- YLuO2H2 in P-4m2: MACE-MPA-0 (machine-learned potential) average volume per atom 11.7 Å^3/atom
- Pb3SeTe5Zn3 in P3m1, P = 1.5 GPa: r²SCAN average volume per atom 33.6 Å^3/atom
- Sr2PdPtGe6 in Amm2: SevenNet-l3i5 (machine-learned potential) average volume per atom 21.3 Å^3/atom
- Sc4PAsBi2 in P2/m, at 1 GPa: MACE-MPA-0 (machine-learned potential) average volume per atom 22.8 Å^3/atom
- Ag2I4Te in I4/m, biaxial ε_∥ = -1.6%, (100) plane: HSE average volume per atom 38.5 Å^3/atom
- MoRu2W in Pmmm: GGA-PBEsol average volume per atom 14.4 Å^3/atom
- WTi2S2Se4 in Cm: rVV10 average volume per atom 21.1 Å^3/atom
- wurtzite AsB in P63mc: GGA-PBEsol average volume per atom 13.6 Å^3/atom; vs experimental value: AsB (F-43m): volume = 13.63 Å³/atom (diffraction)